When bismuth pentafluoride (BiF5) (I4/m) is calculated with DFT-HSE06, the calculated direct band gap is 4.44 eV. We ran DFT-HSE06 on LiCu5I6 (P3m1) and found that its calculated direct band gap is 3.10 eV. We ran rev-vdW-DF2 on LiBrO3·H2O (P1) and found that its calculated direct band gap is 3.97 eV. We ran DFT-r2SCAN on NaRaI3 (Pnma) and found that its calculated direct band gap is 4.35 eV. When SrCaSi2N4 (I-4) is calculated with DFT-HSE06, the calculated direct band gap is 5.21 eV. We ran HSE06+D3 on zinc gallium selenide (ZnGa2Se4) (C2/m) and found that its calculated direct band gap is 1.85 eV, its mass density is 5.51 g/cm³ and its energy above the lowest-energy combination of other phases is 75 meV per atom. Measurements on ZnGa2Se4 (defect chalcopyrite, I-4) find a density of 5.21 g/cm³ (structure uncertain). Measurements on ZnGa2Se4 (defective stannite, I-42m) find a band gap of 2.44 eV (single crystal, 0 K, temperature-dependent optical absorption). We ran DFT-r2SCAN on Ba3NbSb2NTe (Pnma) and found that its calculated direct band gap is 0.95 eV. When cubic RbGeBr3 (Pm-3m) is calculated with DFT-HSE06, the calculated direct band gap is 0.89 eV. When S3O8 (P1) is calculated with DFT-HSE06, the calculated direct band gap is 6.55 eV. We ran DFT-HSE06 on Li3CuS2 (Ibam) and found that its calculated direct band gap is 3.07 eV. We ran DFT-HSE06 on strontium metaniobate (SrNb2O6) (P-3) and found that its calculated direct band gap is 5.48 eV. In the lab, SrNb2O6 (P21/c) shows a band gap of 4.18 eV (powder, UV-vis diffuse reflectance absorption edge). We ran DFT-HSE06 on palladium(II) oxychloride (Pd2OCl2) (I41/amd) and found that its calculated direct band gap is 2.76 eV.